DFT results

With DFT-HSE06, we obtain for palladium diarsenide in C2/c a calculated smallest direct gap of 0.909 eV. With HSE06@PBE, we obtain for the (110) zinc-blende boron arsenide surface (10.1 Å thick layer) an EA of 4.35 eV. Calculations on Sc on the Ta site (Sc_Ta) in Ta2VC3 in I4/mmm (25% Sc-doped) with DFT-r2SCAN yield a lattice parameter a of 3.114 Å, a lattice constant c of 13.18 Å, a ⟨dNN⟩ (dopant site, 6-fold coordination) of 2.218 Å and a change in cell volume per atom of 0.626 %. With DFT (LDA), we obtain for a 2D sheet of gallium telluride in R3m (1-layer slab) an ionization potential of 5.55 eV. In the lab, GaTe (C2/m) shows an ionisation energy of 4.95 eV. Calculations on ScAl4InN6 in Cm with vdW-DF-cx yield a formation enthalpy of -1.31 eV per atom. Calculations on aluminum antimonide in P3m1 (biaxially strained by -0.75% in the (0001) plane) with DFT-PBEsol yield a lattice parameter a of 4.317 Å and a lattice constant c of 7.153 Å. Calculations on the (11-20) HfTaNbC3 surface in P3m1 (4.8 Å thick layer) with DFT-r2SCAN yield an E_vac − EF of 3.80 eV. With GFN1-xTB (tight binding), we obtain for As on the Ge site (As_Ge) (next to 4 Ge) in Ge3C in P-3m1 (site fraction 1/24) an electronic density of states near the Fermi level (within about 0.4 eV) of 0.135 states/eV per atom. Calculations on the (100) ordered InP0.2As0.8 surface in I-4 (19.1 Å thick layer) with DFT-PBEsol yield a calculated E_gap of 0.56 eV. With RPBE+D3, we obtain for the (11-20) ordered AlP0.5Sb0.5 surface in P3m1 (12.3 Å thick layer) (remark: doubtful: it includes the strain energy of another functional's geometry) a specific surface energy of 0.58 J/m^2. With DFT-PBE, we obtain for R8 Si in R-3 a V/N of 18.2 Å³/atom. In the lab, Si (Fd-3m) shows a volume of 20.02 Å³/atom (diffraction). With DFT-PBEsol, we obtain for MoW3O12 in Im-3m (remark: doubtful: the gap is so narrow that the bands may be inverted) a CBM effective mass of 0.21 m0. With DFT (LDA), we obtain for N on the O site (N_O) (site 3 of 4) in ordered Ge0.75Si0.25O2 in P2/m (3.12% N-doped) a net μ_spin per cell of 1 Bohr magnetons and a maximum spin magnetic moment on a single atom of 0.824 Bohr magnetons. Calculations on the (11-20) surface of Zr2CSn MAX phase in P63/mmc (6.7 Å film) with DFT-PBE (remark: doubtful: it includes the strain energy of another functional's geometry) yield a specific surface energy of 1.93 J/m^2. With PBE+D3(BJ), we obtain for ZrSn3Se2S6 in C2/m a CBM effective mass of 0.53 m0. Calculations on the (11-20) ordered Ga0.6Al0.4As0.8Sb0.2 surface in R3m (4.1 Å thick layer) with DFT-PBEsol yield an ionization potential of 5.31 eV. With revPBE, we obtain for W on the Nb site (W_Nb) in HfNbCN in P3m1 (25% W-doped) (remark: doubtful) an electronic density of states near the Fermi level (within about 0.4 eV) of 0.268 states/eV per atom. Calculations on the (10-10) Ag2In3 surface in P-3m1 (8.3 Å thick layer) with PW91 yield an electronic density of states near the Fermi level (within about 0.2 eV) of 0.387 states/eV per atom. With PET-MAD-S 1.6 (machine-learned potential), we obtain for a sheet of TaNbS4 in Cm (1 layer) (remark: doubtful: it includes the strain energy of another functional's geometry) a formation enthalpy of -1.20 eV per atom. With DFT-PBEsol, we obtain for the (11-20) ordered Ga0.5Al0.5N surface in R3m (9.4 Å thick layer) a specific surface energy of 2.18 J/m^2. With MACE-MPA-0 (machine-learned potential), we obtain for neutral In on the Ga site (In_Ga) (site 2 of 3) in ordered In0.5Ga1.5O3 in Cm (30 atoms per supercell, pure elements as reference) a formation enthalpy of 1.39 eV. With DFT-PBE, we obtain for a (001)-cut slab of tungsten disilicide (thickness ≈ 8 Å) an E_vac − EF of 4.52 eV. Calculations on CoAg in R-3m with WC (remark: doubtful: it includes the strain energy of another functional's geometry) yield a formation enthalpy of 0.49 eV per atom. With DFT-PBEsol, we obtain for marcasite-type iron diselenide in Pnnm a calculated E_gap of 0.34 eV. Experiment gives it a band gap of 1.0 eV (orthorhombic).